Simulation summary

Task: estimate the HSE06 result for TlYSe4 (space group P4/nbm).
Answer: calculated bandgap energy 1.08 eV

Q: What does PBE give for monoclinic Fe2I4Se (space group C2)?
A: The calculated bandgap energy is 0.78 eV.

Measurements on CdGa2Se4 (I-4) find a band gap of 2.43 eV (defect chalcopyrite, 298 K).
Q: What does r2SCANh give for defect chalcopyrite CdGa2Se4?
A: The calculated bandgap energy is 2.52 eV.

Task: estimate the r2SCAN+U result for tetragonal F6NiPtRb2 (space group I4/mmm).
Answer: calculated bandgap energy 2.38 eV

Task: estimate the HSE06 result for monoclinic P2Pd (space group C2/c).
Answer: calculated bandgap energy 0.48 eV

Task: estimate the HSE06 result for orthorhombic CaO3Pb.
Answer: calculated bandgap energy 1.71 eV

Task: estimate the HSE06 result for hexagonal BaLiSb (space group P-6m2).
Answer: calculated bandgap energy 1.25 eV

Q: What does r2SCAN give for NdRhSi (space group I41md) (remark: 4f levels left out)?
A: The calculated bandgap energy is 0.00 eV.

Task: estimate the HSE06 result for LiCaAl3N4 (space group I41/a).
Answer: calculated bandgap energy 4.26 eV

As measured, AgInTe2 (I-42d) has a band gap of 0.96 eV.
Q: What does HSEsol give for chalcopyrite AgInTe2?
A: The calculated bandgap energy is 0.96 eV.

As measured, Cu2HgSe4Sn (I-42m) has a band gap of 0.17 eV (stannite, 300 K, direct).
Q: What does HSE06 with spin-orbit coupling give for stannite-type Cu2HgSe4Sn?
A: The calculated bandgap energy is 0.22 eV.

Q: What does HSE06 give for tetragonal Cd2OS (space group I-42d)?
A: The calculated bandgap energy is 1.32 eV.

In experiments on AgCuIn2Se4 (alloy, I-42d), the band gap is 1.14 eV (film, optical absorption).
Q: What does HSE06 give for tetragonal AgCuIn2Se4 (space group I-4)?
A: The calculated bandgap energy is 0.82 eV.

Q: What does r2SCAN+rVV10 give for monoclinic F6H6Na2O (space group C2/m)?
A: The calculated bandgap energy is 7.26 eV.

Task: estimate the HSE06 result for BaAg4TeSe2 (space group Cmcm).
Answer: calculated bandgap energy 0.70 eV

Task: estimate the r2SCAN result for RhSi (space group P4/mmm).
Answer: calculated bandgap energy 0.00 eV

Task: estimate the r2SCAN+rVV10 result for tetragonal ordered Rb0.5Li0.5I (space group I-42d).
Answer: calculated bandgap energy 3.96 eV

Q: What does HSE06 give for orthorhombic O2Pd (space group Pnnm)?
A: The calculated bandgap energy is 1.40 eV.

Q: What does r2SCAN+U give for monoclinic Cr2LiO5 (space group C2/c)?
A: The calculated bandgap energy is 0.00 eV.

Q: What does r2SCAN give for tetragonal CaIr2P2 (space group I4/mmm)?
A: The calculated bandgap energy is 0.00 eV.

Q: What does r2SCAN give for Ba2B6O11 (space group Pm)?
A: The calculated bandgap energy is 4.15 eV.

Q: What does HSE06 give for Si2AsPH2 (space group P21)?
A: The calculated bandgap energy is 2.94 eV.

Task: estimate the r2SCAN result for rhombohedral Li8MnO6 (space group R-3).
Answer: calculated bandgap energy 2.83 eV

Q: What does HSE06 give for tetragonal BiGeO8TaTh (space group I-4)?
A: The calculated bandgap energy is 4.96 eV.